Computed values

Calculations on Bi₃S₃Se₂ (space group I4/mmm, No. 139) with r2SCAN+D3(BJ) yield a calculated band-gap energy of 0.00 eV.

With DFT-HSE06, we obtain for MgLi₂SiTe₄ (space group I-42m, No. 121) (-1% axial strain in the [100] direction) a calculated band-gap energy of 2.25 eV.

With DFT-PBEsol, we obtain for RbLiWO₄ (space group I-4, No. 82) (-2.4% axial strain in the [001] direction) a calculated band-gap energy of 5.04 eV.

Calculations on TaTiMn (space group Imma, No. 74) with vdW-DF3-opt1 yield a calculated band-gap energy of 0.00 eV.

With TASK, we obtain for MnIr (space group Cmmm, No. 65) (remark: not the ground state) a calculated band-gap energy of 0.00 eV.

Experimentally, ScVO4 (I41/amd) has an optical gap of 3.49 eV (77 K, lowest band of the luminescence excitation spectrum). Calculations on scheelite-type scandium vanadate (space group I4₁/a, No. 88) with GW (G₀W₀@r2SCAN) yield a calculated band-gap energy of 4.08 eV.

Calculations on GeSi₅ (space group P2/m, No. 10) with revM11 yield a calculated band-gap energy of 4.74 eV.

Calculations on LuCu4Ga (space group Cmmm) with DFT-PBEsol yield a calculated band-gap energy of 0.00 eV.